First-principles data

Within DFT-LDA, Pb$_3$SnO$_4$ (Pm) (-1% biaxial strain in the (001) plane) is found to have an E$_{strained}$ − E$_{unstrained}$ of 1.531 meV/atom and a mean in-plane stress (negative in compression) of -1.426 GPa.
CdHg4S5 (R3m) was studied in Stillinger-Weber (force field), where its Hill shear modulus equals 27.19 GPa, its Young's modulus E in the Hill approximation equals 71.86 GPa, its second-order elastic constant C$_{11}$ equals 106.6 GPa, its second-order elastic constant C$_{12}$ equals 48.60 GPa, its second-order elastic constant C$_{13}$ equals 45.55 GPa and its second-order elastic constant C$_{33}$ equals 110.8 GPa.
GePb3 (P-4m2) (at 3 GPa) was studied in GGA-PBE, where its DOS within ~0.2 eV of E$_F$ equals 0.261 states/eV per atom.
In experiments on unstrained V5B2Si (I4/mcm), the volume is 11.38 Å³/atom (diffraction). V$_5$B$_2$Si (I4/mcm) (-0.8% biaxial strain in the (100) plane) was studied in r²SCAN, where its V/N equals 11 Å3/atom.
TiAl$_2$ (Fm$\bar{3}$m) (on the lattice of PtAl2) was studied in r²SCAN, where its calculated energy gap equals 0.0 eV.
Within GGA-PBE, CoPdAgIn (F$\bar{4}$3m) (at 4 GPa) is found to have an electronic DOS g(E$_F$) of 2.003 states/eV per atom, a ⟨v$_F$⟩ of 1.495 10⁵ m/s, a spin polarization around the Fermi energy of -82.33 % and a maximum site-projected spin moment of 1.664 μB.
NaTi$_2$CSb (P4/mmm) was studied in MACE-MPA-0 (machine-learned potential), where its frequency of the lowest Γ-point optical mode (negative values denote imaginary frequencies) equals -79.78 1/cm.
VTaN$_2$ (P$\bar{3}$m1) was studied in r²SCAN, where its DOS within ~0.2 eV of E$_F$ equals 0.395 states/eV per atom and its ⟨v$_F$⟩ equals 2.941 10⁵ m/s.
Within MACE-MPA-0 (machine-learned potential), NiAl7 (C2/m) is found to have a bulk modulus B$_0$ of 94 GPa.
Within GGA-PBEsol, KCo$_2$Hg$_9$ (P6/mmm) (+2% uniaxial strain along [1-100]) is found to have a DOS within ~0.4 eV of E$_F$ of 0.720 states/eV per atom, a spin polarization around the Fermi energy of -56.34 % and a maximum site-projected spin moment of 1.366 μB.
Within r²SCAN, MnVC$_2$ (Amm2) (remark: doubtful) is found to have a DOS within ~0.2 eV of E$_F$ of 0.538 states/eV per atom, a ⟨v$_F$⟩ of 3.318 10⁵ m/s, a spin polarization around the Fermi energy of -10.72 % and a maximum site-projected spin moment of 2.539 μB.
In the lab, Mn2SeTe (alloy, P63mc) shows a band gap of 2.7 eV (film, UV-visible optical transmission). Within GGA-PBEsol, Mn2SeTe (R3m) (spins alternating (0001) planes) is found to have a calculated energy gap of 0.1 eV.
Within GGA-PBEsol, a sheet of SnCdSe2 (on the lattice of SnGeSe2) (remark: doubtful) is found to have a vacuum work function of 4.3 eV.
ordered Sn$_{0.5}$Si$_{0.5}$O$_2$ (P2) was studied in GGA-PBE, where its V/N equals 15 Å3/atom.
As measured, SiC (hexagonal or cubic) has a density of 3.217 g/cm³. Within DFT-LDA, silicon carbide (SiC) (P$\bar{6}$m2) is found to have a theoretical density of 3.756 g/cm3, a mean NN distance of 2.074 Å, a lattice constant a of 2.835 Å, a cell parameter along the c axis of 2.546 Å and a d$_{min}$(Si–any atom) of 2.074 Å.
hexagonal yttrium orthoaluminate (P6$_3$/mmc) was studied in r²SCAN (remark: doubtful: it includes the strain energy of another functional's geometry), where its relative energy E$_{rel}$ (reference: Pm$\bar{3}$m structure) equals -3.27 meV/atom.
CaMg$_7$Ge$_4$ (P$\bar{4}$3m) was studied in GGA-PBE, where its ΔE$_f$ equals -0.3 eV per atom.
Within WC, bct Sn (I4/mmm) (started as Immm) (remark: doubtful: it includes the strain energy of another functional's geometry) is found to have a total energy relative to the beta-tin structure of 24.20 meV/atom.
Within GGA-PBEsol, HfZr$_2$N$_3$ (C2/m) (C2/m order) is found to have a V/N of 12 Å3/atom.
Within GGA-PBE, a 2D form of ordered WS$_{1.5}$Se$_{0.5}$ (-1.5% uniaxial strain along a shortest lattice vector) (remark: doubtful) is found to have an ionisation energy of 5.3 eV.
In experiments on Ga0.75In0.25N (alloy, wurtzite, P63mc), the band gap is 2.71 eV (film, spectroscopic ellipsometry). ordered Ga$_{0.75}$In$_{0.25}$N (C2/m) was studied in GGA-PBE, where its calculated energy gap equals 0.7 eV.
RuPdGe$_2$ (P2$_1$) was studied in MACE-MPA-0 (machine-learned potential), where its ΔE$_f$ equals -0.3 eV per atom.
Within r²SCAN, NiAg (R-3m) (remark: doubtful: it includes the strain energy of another functional's geometry) is found to have a ΔE$_f$ of 0.3 eV per atom.
Within GLLB-SC, a 2D form of ordered Sn$_{0.5}$Ge$_{0.5}$Te is found to have a calculated minimum direct band gap of 1.203 eV.